Calculated properties

[HSE06@PBE] AsGa3P2 in I-4m2, tetragonal, (100) facet, 3.9 Å film: electron affinity = 3.2 eV
[LDA+U] AsO4V in Cmcm, orthorhombic: mean electron mass = 0.70 electron masses
[WC] copper chromium disulfide (CuCrS2) in R3m, rhombohedral: largest spin moment on one atom = 2.702 μB [experiment: ordered moment 2.37 μB (for Cr, by neutron diffraction)]
[HSE06@PBE] GeSeSn2Te2 in P3m1, trigonal, (11-20) facet, 6.4 Å film: ionization potential = 4.9 eV
[MACE-MPA-0 (machine-learned potential)] Nb2O15Ta4 in Cm, monoclinic: shear modulus (Hill average) = 45.95 GPa, Young's modulus (Hill average) = 121.2 GPa, highest zone-centre vibration of the computed cell = 892.9 cm⁻¹, energy of mixing from Ta2O5 and Nb2O5 in the Cm structure = -1.571 meV/atom, Poisson's ratio (Hill average) = 0.319, longitudinal speed of sound in a polycrystal = 5.041 km/s
[PBEsol0] PbS2Zn in P6_3mc, hexagonal, Pb_{S}[0] (4-fold site), 32-atom cell: calculated widest gap near the Fermi level = 0.254 eV, calculated gap between filled and empty levels = 0.000 eV
[DFT-PBE] NaInF4 in R-3m, (11-20) surface, 5.8 Å film: ionization potential = 8.9 eV
[DFT-PBE] Ti3Te2SSe3, sheet (remark: doubtful: it includes the strain energy of another functional's geometry): energy of mixing from TiSSe and TiTeSe as such sheets = 10.43 meV/atom